DFT results

| compound | space group | case | theory | volume [Å³ per atom] | experiment |
|---|---|---|---|---|---|
| BaAu2Si2 | Fmmm | - | SevenNet-0 (machine-learned potential) | 21.8 | - |
| Ca6Cu2AuBi3 | Immm | - | r²SCAN | 26.7 | - |
| Mg2Cd3S5 | R-3m | - | PET-MAD-S 1.6 (machine-learned potential) | 19.2 | - |
| Ge₆NbTa₂ | C222, no. 21 | - | HSE06 | 16.0 | - |
| SrCuSi | P63/mmc | - | r2SCAN-L | 22.6 | - |
| LaIr3Ge2 | P6/mmm | - | PET-OMat-S (machine-learned potential) | 18.0 | - |
| HfNb2Al | P4/mmm | - | r²SCAN | 18.4 | - |
| Au₂MgSnTe₄ | I-4, no. 82 | - | SevenNet-l3i5 (machine-learned potential) | 33.8 | - |
| GaTiZnZr | I-4m2, no. 119 | - | PET-MAD-S 1.6 (machine-learned potential) | 16.9 | - |
| Rb2TiBrCl5 | I4mm | - | PBEsol | 27.8 | - |
| KO | P42/mnm | - | BLYP | 23.4 | KO (Cmce): volume = 19.10 Å³/atom (diffraction) |
| Cu₃InO₆Y₂ | C2/m, no. 12 | at 4 GPa | PET-MAD-S 1.6+D3(BJ) (machine-learned potential) | 14.2 | - |
| Al₂Ga₃InN₆ | P1, no. 1 | - | LDA | 11.4 | - |
| BeZn3S4 | P-43m | - | PBEsol | 17.8 | - |
| CdHgSe₃Zn | Cc, no. 9 | - | r²SCAN | 26.8 | - |
| IrRh₂Sb | I4/mmm, no. 139 | - | HISS | 14.9 | - |
| GeSb₄SiZn₂ | I-4, no. 82 | - | MS-PBEl | 28.2 | - |
| AuBiCsK | Ama2, no. 40 | - | HSE06 | 41.2 | - |
| AuRu₂Y₃ | P4/mmm, no. 123 | -1.5% uniaxial strain along [100] | r²SCAN | 20.6 | - |
| AlMg₃Y₃Zn₂ | P-62m, no. 189 | - | PBEsol | 22.4 | - |
| InGaAsP | P-4m2 | - | r²SCAN | 24.2 | - |
| In₂Na₂SeTe₃ | C2, no. 5 | - | r²SCAN | 36.1 | - |
| IrLiS₂ | P-3m1, no. 164 | - | PET-MAD-S 1.6 (machine-learned potential) | 15.9 | - |
| TaCo | Cmcm | - | PBEsol | 13.9 | - |
| PbGe5Si2 | P3m1 | - | r²SCAN | 24.0 | - |
| MnAl | P4/mmm | - | PBEsol | 12.4 | - |
| ordered Sr₀.₅Ca₀.₅Ag | P4/mmm, no. 123 | - | MS-B86bl | 28.5 | - |
| CuIn | P6₃/mmc, no. 194 | - | rev-vdW-DF2 | 19.3 | - |
| Ca₂InMoN | P4/mmm, no. 123 | - | PET-OMat-S (machine-learned potential) | 20.3 | - |
| FGaMoO₄ | P4/nmm, no. 129 | - | r2SCAN+D3(BJ)-ATM | 13.0 | - |
| gold(I) sulfide (Au₂S) | Pn-3m, no. 224 | - | r²SCAN | 24.5 | volume = 21.09 Å³/atom (diffraction) |
| scheelite zirconium germanate | - | +1.6% biaxial strain in the (100) plane | PBEsol | 10.6 | unstrained ZrGeO4 (I41/a): volume = 10.41 Å³/atom (diffraction) |